DFT-r2SCAN predicts that a sheet of Cd2I2BrCl has an average nearest-neighbor distance of 2.811 Å, a vertical distance between the top and bottom atoms of 3.585 Å, an a-axis lattice constant of 8.282 Å, a cell length b of 14.10 Å, an average bond length from I to its 3 closest atoms of 2.972 Å and an average bond length from Br to its 3 closest atoms of 2.820 Å. DFT-PBEsol gives the point defect V_Ga[0] (site 2 of 6) in Ga6N5P [Cm] (24-atom cell) (remark: doubtful: the moment doesn't fit the electron count, so bands are partly filled on this k-mesh) a computed widest gap in the density of states around E_F of 0.307 eV and a computed E_gap (HOMO-LUMO) of 0.000 eV. DFT-PBEsol predicts that the (010) surface of MoW [Imma] (8.9 Å film) has an average nearest-neighbor distance of 2.663 Å, a film thickness (nucleus to nucleus) of 6.549 Å and a shortest nearest-neighbor distance of 2.656 Å. DFT (LDA) predicts that a sheet of NbMoS2Se2 [Pm] (2 layers) has a D(E) averaged from about 0.2 eV below to about 0.2 eV above E_F of 0.458 states/eV per atom. DFT-PBEsol gives the point defect Nb_Ta (site 1 of 2) in LuO8Ta2Y [C2] (1 in 4) a substitution energy E_sub of 0.40 eV. DFT-PBEsol predicts that the (001) surface of B27-titanium monoboride (6.8 Å film) has a D(E) averaged from about 0.2 eV below to about 0.2 eV above E_F of 0.803 states/eV per atom. HSE06@PBE gives the (001) surface of monoclinic zirconium oxide (5.3 Å film) an ionization potential of 8.28 eV. PW91 gives AlB2-type yttrium diboride a D(E) averaged from about 0.4 eV below to about 0.4 eV above E_F of 0.335 states/eV per atom. DFT-PBE predicts that the (100) surface of Pt3In5Ga [I-4m2] (9.1 Å film) has an average nearest-neighbor distance of 2.696 Å, a film thickness (nucleus to nucleus) of 7.179 Å and a shortest nearest-neighbor distance of 2.549 Å. DFT-PBE predicts that a vanadium-on-Ta substitution (next to 8 Ta) in Ta2W [P4/mmm] (1 in 16) has a substitution energy E_sub of 0.21 eV. PBE+D3(BJ) predicts that Mo3Se7TeW [P1] has an a-axis lattice constant of 3.305 Å, a cell length b of 5.722 Å and a unit-cell parameter c of 13.32 Å. DFT-r2SCAN predicts that the (101) surface of TiSb2 [I4/mcm] (10.8 Å film) has a D(E) averaged from about 0.2 eV below to about 0.2 eV above E_F of 0.526 states/eV per atom. rev-vdW-DF2 predicts that a two-dimensional (2D) nanosheet of rhombohedral boron nitride (4 layers) has an average nearest-neighbor distance of 1.451 Å, a vertical distance between the top and bottom atoms of 9.806 Å and an average interlayer distance d of 3.268 Å. DFT-PBEsol predicts that the (110) surface of LuNaSSe [I41md] (11.9 Å film) (remark: doubtful: it includes the strain energy of another functional's geometry) has a surface formation energy of 0.69 J m⁻². DFT-PBE predicts that the point defect Cu_Zn in MgO2Zn [P-4m2] (1 in 8) has a net spin magnetisation per cell of 0.999 μ_B and a largest local spin magnetic moment μ_spin of 0.578 μ_B. r2SCAN+rVV10 predicts that the point defect Ge_Sb[0] in Ge2SbScTe5 [P3m1] (36-atom cell, from the pure elements) (remark: doubtful: it includes the strain energy of another functional's geometry) has a formation energy of 0.20 eV. RPBE+D3 predicts that the point defect F_O in AuORb [I4/mmm] (25% F) has a net spin magnetisation per cell of 1 μ_B and a largest local spin magnetic moment μ_spin of 0.181 μ_B. r2SCAN+rVV10 gives S5SeSn3 [P3m1] a computed widest gap in the density of states around E_F of 1.046 eV and a computed E_gap (HOMO-LUMO) of 1.046 eV. DFT-PBE predicts that rhombohedral antimony [R-3m] has a volume of 31.9 A^3/atom. In experiments on Sb (R-3m), the volume is 30.20 Å³/atom (diffraction). DFT-PBE predicts that F substituting for O (2-fold site) in Ruddlesden-Popper Ba2PbO4 [I4/mmm] (5% F) has an a-axis lattice constant of 4.391 Å, a unit-cell parameter c of 13.54 Å, an average distance from the impurity site to its closest neighbour of 2.565 Å and a change in average atomic volume of 1.616 %. DFT-PBEsol predicts that P substituting for Si (site 2 of 3) in Ge11Si3 [Cm] (1 in 9) (remark: doubtful: it includes the strain energy of another functional's geometry) has a substitution energy E_sub of 0.41 eV. GFN1-xTB (tight binding) predicts that the point defect N_C in CSi3 [P3m1] (1 in 9) has a D(E) averaged from about 0.4 eV below to about 0.4 eV above E_F of 0.217 states/eV per atom. DFT-PBEsol predicts that WC-type molybdenum phosphide has a D(E) averaged from about 0.2 eV below to about 0.2 eV above E_F of 0.384 states/eV per atom and a mean Fermi speed of 6.316 10⁵ m/s. rev-vdW-DF2 gives a two-dimensional (2D) nanosheet of S2Se2SnZr [Pm] (2 layers) a D(E) averaged from about 0.2 eV below to about 0.2 eV above E_F of 0.178 states/eV per atom.